Calculated properties

When cubic TlAuAc2 (#225) (non-spin-polarized) is calculated with r2SCAN, the E_form is -0.63 eV per atom.
When cubic OsMn3N (#221) is calculated with r2SCAN, the total magnetic moment per atom is 0.00 μ_B/atom.
When Rb2Ni3O4 (R-3m) is calculated with r2SCAN+rVV10, the ρ is 4.97 g/cm3, the energy above the lowest-energy combination of other phases is 10 meV/atom and the cohesion energy is 4.37 eV per atom.
We ran r2SCAN on triclinic Al7Pt2Rh4 (#2) and found that its ρ is 8.92 g/cm3, its energy above the lowest-energy combination of other phases is 64 meV/atom, its cohesion energy is 5.56 eV per atom and its density of states at the Fermi level is 0.17 per eV per atom.
We ran r2SCAN on orthorhombic NiTaB (#62) and found that its E_form is -0.67 eV per atom.
When MoOsIr (Ama2) is calculated with r2SCAN, the shear modulus G is 203 GPa and the Young's modulus of elasticity is 513 GPa.
When orthorhombic OsWNbTa (#62) is calculated with PBE, the ρ is 16.26 g/cm3, the energy above the lowest-energy combination of other phases is 8 meV/atom, the cohesion energy is 8.22 eV per atom and the density of states at the Fermi level is 0.28 per eV per atom.
When orthorhombic Th2SeS3 (#26) is calculated with r2SCAN, the calculated E_gap is 1.10 eV.
Measurements on YPO4 (I41/amd) find an optical gap of 8.55 eV (powder, 7 K, exciton peak in VUV luminescence excitation spectrum). When xenotime YPO4 (#141) is calculated with G0W0@r2SCAN, the smallest direct quasiparticle gap from G0W0 on top of r2SCAN is 9.31 eV and the difference between the direct and fundamental band gaps (G0W0 from r2SCAN) is 0.05 eV.
When CrOF (Pmn21) is calculated with PBE, the calculated minimum direct band gap is 1.04 eV.
When cubic YbRbF3 (#221) is calculated with r2SCAN+rVV10, the ρ is 5.69 g/cm3, the energy above the lowest-energy combination of other phases is 27 meV/atom and the cohesion energy is 4.75 eV per atom.
When half-Heusler BiPdLa is calculated with r2SCAN+rVV10, the bulk modulus is 80 GPa.
We ran r2SCAN on CsCl-type RhHf and found that its bulk modulus is 190 GPa.
When LuOBr (Pmmn) is calculated with GW (G0W0@r2SCAN), the calculated E_gap is 6.88 eV.
We ran r2SCAN on orthorhombic Fe2MgYS4 (#46) and found that its ρ is 4.13 g/cm3, its energy above the lowest-energy combination of other phases is 182 meV/atom and its cohesion energy is 4.57 eV per atom.
When PbLuO2Br (Cmcm) is calculated with HSE06, the calculated E_gap is 3.29 eV.